Cs2LiInCl6 (P-3m1) (+1.5% uniaxial strain along [1-100], other dimensions held) was studied in r2SCAN meta-GGA, where its frequency of the lowest Γ-point optical mode (negative values denote imaginary frequencies) equals 34.93 1/cm. MnP-type PdSi (Pnma) ((001) biaxial strain, ε = -1%) was studied in HSE06 hybrid DFT, where its DOS within ~0.2 eV of E_F equals 0.211 states/eV per atom, its total energy per atom referenced to zero strain equals 2.197 meV/atom and its mean in-plane normal stress in the tension-positive convention equals -2.346 GPa. NaCdP (P-6m2) was studied in DFT-LDA, where its frequency of the lowest Γ-point optical mode (negative values denote imaginary frequencies) equals 52.44 1/cm. Within DFT-LDA, orthorhombic Ta3NbMo3Pt (Pmmm) (remark: doubtful: it includes the strain energy of another functional's geometry) is found to have a ΔE_f of -0.25 eV/atom. rhombohedral CaBr2 (R-3m) (cell parameters taken from CaCl2) was studied in HSE06+D3(BJ), where its calculated energy gap equals 5.13 eV. monoclinic Li2ThGeSe2S2 (P2/m) was studied in DFT (PBEsol), where its bulk modulus B equals 45 GPa. tetragonal CdInAlTe4 (I-4) was studied in r2SCAN meta-GGA, where its calculated minimum direct energy gap equals 1.621 eV. Within r2SCAN meta-GGA, tetragonal Na2TlNbO4 (I-42m) ((001) biaxial strain, ε = -3%) is found to have a total energy per atom referenced to zero strain of 5.601 meV/atom and a mean in-plane normal stress in the tension-positive convention of -1.601 GPa. trigonal Ga2AlAs3 (P3m1) was studied in PET-OMat-S (machine-learned potential), where its volume per atom equals 23.7 Å³/atom. face-centered tetragonal In (+2% [001] uniaxial strain) was studied in BLYP, where its DOS within ~0.2 eV of E_F equals 0.559 states/eV per atom, its mean carrier speed at the Fermi energy equals 11.75 10⁵ m/s, its intraband plasma frequency ω_p (isotropic average) equals 8.534 eV, its bare in-plane plasma frequency ω_p,ab equals 8.614 eV, its c-axis unscreened plasma energy equals 8.373 eV and its (ρλ)_avg over directions equals 8.977 10⁻¹⁶ Ω m². Measurements on unstrained In (I4/mmm) find a plasma energy of 10.9 eV (unrestricted Drude plus two-Lorentz fit). Within r2SCAN meta-GGA, tetragonal Ca2InGaN2 (P4mm) (under an applied pressure of 3 GPa) is found to have a lattice parameter a of 3.564 Å, a c of 7.770 Å, a crystal density of 4.924 g/cm³, a mean nearest-neighbour distance of 2.087 Å, a shortest bond length from Ca to its first coordination sphere of 2.346 Å and a longest center-to-vertex distance in the Ca coordination polyhedron of 2.527 Å. tetragonal K2H2S (I4/mmm) was studied in r2SCAN meta-GGA, where its effective mass of electrons equals 0.59 m₀. Within r2SCAN meta-GGA, tetragonal ordered Hf0.5Zr0.5O2 (I-4m2) (under an applied pressure of 2.5 GPa) is found to have a frequency of the lowest Γ-point optical mode (negative values denote imaginary frequencies) of 132.6 1/cm, a lattice thermal conductivity at 300 K, averaged over x, y and z of 14.71 W m⁻¹ K⁻¹, a phonon thermal conductivity κ_ph in the plane normal to c at 300 K of 18.36 W m⁻¹ K⁻¹, a κ_L along the c axis at 300 K of 7.404 W m⁻¹ K⁻¹ and an average κ_L at 300 K (isotopically pure) of 14.81 W m⁻¹ K⁻¹. Within HSE06 hybrid DFT, tetragonal Pt3Ni2Au (P4/mmm) (under an applied pressure of 10 GPa) (remark: doubtful) is found to have a frequency of the lowest Γ-point optical mode (negative values denote imaginary frequencies) of -302.3 1/cm. Within DFT (PBEsol), tetragonal VRhCoZn (I-4m2) (under an applied pressure of 20 GPa) (remark: without LO-TO splitting) is found to have a top zone-centre optical mode of 292 1/cm. monoclinic GaAl5P5As (Cm) ((001) biaxial strain, ε = +1%) was studied in GFN1-xTB (tight binding), where its volume per atom equals 21.9 Å³/atom. tetragonal CdZnGaAl2 (I4mm) was studied in r2SCAN-L, where its calculated energy gap equals 0.00 eV. orthorhombic ordered W0.5Mo0.5 (Cmmm) was studied in PET-OMAD-S (machine-learned potential), where its volume per atom equals 15.5 Å³/atom. Within MS2, W3Sn (Pm-3n) (remark: doubtful: it includes the strain energy of another functional's geometry) is found to have a ΔE_f of 0.30 eV/atom. Within PET-OMat-S (machine-learned potential), tetragonal Nb8Ag (I4/mmm) is found to have a volume per atom of 18.3 Å³/atom. Within SevenNet-l3i5 (machine-learned potential), ZrGeSb (P4/nmm) (+1% uniaxial strain along [001]) is found to have a total energy per atom referenced to zero strain of 0.910 meV/atom and a uniaxial stress (+ tensile, − compressive) of 1.336 GPa. InGa2N2As (P3m1) (at 5 GPa) was studied in DFT (PBEsol), where its frequency of the lowest Γ-point optical mode (negative values denote imaginary frequencies) equals 52.17 1/cm. Within r2SCAN meta-GGA, monoclinic In2CrN3 (C2/m) is found to have a ΔE_f of -0.09 eV/atom. tetragonal ordered Cd0.25Mg0.75O (P-4m2) was studied in HSEsol+SOC, where its calculated energy gap equals 3.20 eV.